First-principles data

- Mn$_2$Se$_3$ (R$\bar{3}$): PBEsol formation energy -0.42 eV per atom
- Ba$_3$Cu$_6$SiGe$_2$ (C2/m), biaxially strained by +2.25% in the (001) plane, cell otherwise fixed: HSE06 (remark: doubtful) energy relative to the unstrained cell 11.34 meV/atom
- Co$_4$Ni$_3$Ga (I4/mmm), -0.5% (001) biaxial strain: PBEsol density of states within about 0.2 eV of the Fermi level 1.160 states/eV per atom, spin polarisation near the Fermi level -65.03 %, largest spin moment on one atom 1.464 μB, energy relative to the unstrained cell 0.454 meV/atom, mean in-plane stress, positive in tension -1.463 GPa
- SbNS2Cl6 (Immm), at 6 GPa: DD-RSH-CAM calculated smallest direct gap 2.864 eV
- H$_4$MnNBr$_3$ (P6$_3$): r²SCAN (remark: not the ground state; doubtful) hole mass (harmonic mean over directions) 2.111 m_e
- Na3GaTe4 (I-42m): HSE06 calculated band gap 0.00 eV
- Lu$_2$InSi$_2$ (Immm): LDA density of states within about 0.2 eV of the Fermi level 0.444 states/eV per atom
- WZnAl$_2$ (I4/mmm): HSE06 (remark: doubtful: it includes the strain energy of another functional's geometry) formation energy -0.15 eV per atom
- ScAl$_3$N$_4$ (R3m), -1.5% (11$\bar{2}$0) biaxial strain: AK13 calculated smallest direct gap 4.118 eV
- 2H-NbSe2 (P63/mmc), +3% uniaxial strain along [1-100]: HISS density of states within about 0.2 eV of the Fermi level 0.766 states/eV per atom
- CuAgAl2S3Te (Cm): MS2 (remark: doubtful: it includes the strain energy of another functional's geometry) formation energy -0.65 eV per atom
- Ga$_5$Al$_2$P$_4$Sb$_3$ (R3m), -1.2% (10$\bar{1}$0) biaxial strain: PBEsol calculated band gap 0.00 eV
- AgTl$_5$ (I4/mcm): PBEsol bulk modulus 38 GPa
- rhombohedral Bi (R-3m), +0.75% uniaxial strain along [11-20]: r²SCAN mean transverse strain -0.310 %
- Ag2AlFeCl6I2 (P1), spins alternating (010) planes: LDA (remark: doubtful: it includes the strain energy of another functional's geometry) energy relative to the ferromagnetic start -19.34 meV per Fe atom
- Bi$_4$Ge$_3$O$_{12}$ (I4/mmm): MACE-MPA-0+D3(BJ) (machine-learned potential) (remark: without LO-TO splitting) highest zone-center phonon 784 cm⁻¹; vs experimental value: Bi4Ge3O12 (cubic eulytite, I-43d): highest zone-centre phonon 816 cm⁻¹ (single crystal, 300 K, polarized Raman)
- YGa3 (Pm-3m): PBEsol lowest optical phonon at the zone centre (negative if imaginary) 90.54 cm⁻¹
- HfFeRhAl (F$\bar{4}$3m): r²SCAN bulk modulus 203 GPa
- cubic perovskite SrSiO$_3$, -0.5% (001) biaxial strain: HSE06 calculated band gap 4.82 eV
- CrNi$_6$Ge (P4/mmm): MS0 (remark: doubtful) volume 10.9 Å³ per atom
- Hf$_3$TaNi$_4$ (P4/mmm): TM density of states within about 0.2 eV of the Fermi level 0.997 states/eV per atom
- HCl (Pnma), at 6 GPa: LDA volume 12.1 Å³ per atom; vs experimental value: HCl (Cmc21) at ambient pressure: volume 19.77 Å³/atom (diffraction)
- Ir$_7$Hg (Fm$\bar{3}$m): PBEsol lowest optical phonon at the zone centre (negative if imaginary) 59.15 cm⁻¹
- Cu4NiSn (C2): TM calculated band gap 0.00 eV
- CdBi$_2$S$_4$ (R$\bar{3}$m), under uniaxial strain of +1.5% in the [1$\bar{1}$00] direction: HSE06+D3 mean transverse strain -0.476 %
- Mg$_5$BeNiS$_8$ (Immm): HSE06 calculated smallest direct gap 1.399 eV
- ZrSeTe (P3m1), -2.4% (0001) biaxial strain: r2SCAN+rVV10 strain normal to the (0001) plane 1.218 %
- NiGeO$_3$ (R$\bar{3}$), R$\bar{3}$ ordering, 62% unlike pairs: r2SCAN+rVV10 (remark: not the ground state; doubtful: it includes the strain energy of another functional's geometry) energy relative to the R-3 order with 25% unlike pairs 156.4 meV/atom
- C$_{14}$H$_{24}$Pb$_2$ (C2/m): r²SCAN (remark: doubtful) hole mass (harmonic mean over directions) 3.604 m_e
- Zr$_3$ZnP (Cmcm): optB86b-vdW (remark: doubtful: it includes the strain energy of another functional's geometry) formation energy -0.68 eV per atom
- Cu3AlTe4 (I-42m), +2% uniaxial strain along [001], other dimensions held: PBEsol calculated band gap 0.00 eV
- In$_3$BiTe$_4$ (I4/mmm): PBEsol volume 30.6 Å³ per atom